First-principles data

r2SCAN run on BiScO4 (P2/c) finished: G = 37 GPa, Young's modulus E = 102 GPa
r2SCAN+rVV10 run on AuBeF7 (P3, #143) finished: G = 9 GPa, Young's modulus E = 24 GPa
r2SCAN run on NiMg2Sc (Cmcm, #63) finished: G = 28 GPa, Young's modulus E = 72 GPa
r2SCAN+rVV10 run on Re2MoAs7 (I4/mmm, #139) finished: G = 120 GPa, Young's modulus E = 292 GPa
r2SCAN+rVV10 run on LaBaHOF2 (P4/nmm, #129) finished: G = 36 GPa, Young's modulus E = 92 GPa
r2SCAN+D4 run on Sb2Te3 (C2/m, #12) finished: G = 17 GPa, Young's modulus E = 40 GPa; vs experimental value: Sb2Te3 (R-3m): shear modulus 18 GPa (polycrystal, 300 K, resonant ultrasound), Young's modulus 45 GPa (polycrystal, 300 K, resonant ultrasound)
r2SCAN run on Nb4O5 (Cmmm) finished: G = 116 GPa, Young's modulus E = 297 GPa
r2SCAN run on Al2Ir2Os4ZrHf2Si (P-3m1, #164) finished: G = 126 GPa, Young's modulus E = 323 GPa
r2SCAN run on Ce6MgN8 (Fm-3m) finished: G = 55 GPa, Young's modulus E = 148 GPa
r2SCAN run on TaRuO4 (I4_1md, #109) finished: G = 100 GPa, Young's modulus E = 264 GPa
r2SCAN run on Al2ScBO6 (Pnma, #62) finished: G = 114 GPa, Young's modulus E = 291 GPa
r2SCAN run on Cu7S4 (P1) finished: G = 19 GPa, Young's modulus E = 52 GPa
r2SCAN+rVV10 run on RbY3Hf2O9 (P21/m) finished: G = 71 GPa, Young's modulus E = 180 GPa
r2SCAN run on YThCu6Be4 (P6/mmm) finished: G = 54 GPa, Young's modulus E = 141 GPa
r2SCAN+rVV10 run on Sn4Se7 (R-3, #148) finished: G = 19 GPa, Young's modulus E = 48 GPa
r2SCAN run on LiRhCdSn (F-43m) finished: G = 37 GPa, Young's modulus E = 100 GPa
r2SCAN run on Ru4Ti4Cu6LaO24 (Pmm2, #25) finished: G = 100 GPa, Young's modulus E = 262 GPa
r2SCAN run on V5ScC5 (P2/m, #10) finished: G = 168 GPa, Young's modulus E = 402 GPa
r2SCAN+rVV10 run on AlGa2V (I-4m2, #119) finished: G = 103 GPa, Young's modulus E = 247 GPa
r2SCAN+rVV10 run on Cr2Ge3O12 (C2/c, #15) finished: G = 51 GPa, Young's modulus E = 132 GPa
r2SCAN+U+rVV10 run on MnC2H3PO6·2H2O (P2_1/c, #14) finished: G = 22 GPa, Young's modulus E = 56 GPa
PBEsol run on Hf3ScCaN5 (C2/m, #12) finished: G = 168 GPa, Young's modulus E = 404 GPa
r2SCAN run on InBe8Zn6CuS16 (R3m, #160) finished: G = 44 GPa, Young's modulus E = 112 GPa
r2SCAN run on Sc9V6C14 (C2/m) finished: G = 132 GPa, Young's modulus E = 321 GPa
r2SCAN+rVV10 run on matlockite (PbClF) (P4/nmm) finished: G = 23 GPa, Young's modulus E = 61 GPa
r2SCAN run on Sr4Hf5N9 (P21/m) finished: G = 118 GPa, Young's modulus E = 283 GPa
r2SCAN+rVV10 run on ordered Cs0.5Li0.5GaTeSe (I-4m2, #119) finished: G = 19 GPa, Young's modulus E = 49 GPa
r2SCAN run on Pt6IrNi3B (Cmcm, #63) finished: G = 55 GPa, Young's modulus E = 153 GPa
r2SCAN run on VIr2O6 (P4_2/mnm, #136) finished: G = 111 GPa, Young's modulus E = 294 GPa
r2SCAN run on ordered Zr0.5Ti0.5O2 (C2/c, #15) finished: G = 94 GPa, Young's modulus E = 247 GPa; vs experimental value: Zr0.5Ti0.5O2 (alloy, Pbcn): Young's modulus 161 GPa (impulse excitation on ceramics of several porosities)
PBEsol run on SnHf2ScRb4SbO12 (P3m1, #156) finished: G = 65 GPa, Young's modulus E = 168 GPa
r2SCAN run on CuB2O4 (I-42d) finished: G = 114 GPa, Young's modulus E = 284 GPa